Computed values

compound; space group; system; experiment; theory; volume [A^3/atom]
Sr₂LaNbO₆; I4/m, tetragonal; -; -; MACE-MPA-0 (machine-learned potential); 15.6
rock salt LaTe; -; -; volume 33.11 Å³/atom (diffraction); SCAN; 34.0
Tl₄C₃; R-3m, rhombohedral; -; -; LDA; 18.3
Cd₂HgF₆; Immm, orthorhombic; -; -; PBEsol; 13.1
SrCo2; Fd-3m; -; -; r2SCAN; 17.4
Ta₄N₅; I4/m, tetragonal; -; -; PBE; 11.3
Sb₆Al₂N₇P; Cm, monoclinic; -; -; PBE; 17.2
BaAl₂SnO₆; R32, rhombohedral; -; -; PBEsol; 11.1
SnMgO₂; P4/nmm, tetragonal; -; -; rev-vdW-DF2; 17.4
delta′-Ti2N; I41/amd; -2% biaxial strain in the (001) plane; unstrained Ti2N (I41/amd): volume 12.58 Å³/atom (diffraction); PBEsol; 12.0
NiSi2; Fm-3m; -; volume 13.17 Å³/atom (diffraction); rSCAN; 13.0
YInN₂; P-3m1, trigonal; -; -; r2SCAN; 13.7
NbMoN₂; R-3m, rhombohedral; -; -; PET-OMat-S (machine-learned potential); 10.6
Ti₃MoSi₃Ge; Pm, monoclinic; -; -; PBE; 15.1
Ga₇As₆Sb; I-4m2, tetragonal; under biaxial strain of -1.6% in the (001) plane; -; GFN1-xTB (tight binding); 24.4
KLiMn₃O₆; C2, monoclinic; -; -; SevenNet-0+D3(BJ) (machine-learned potential); 12.3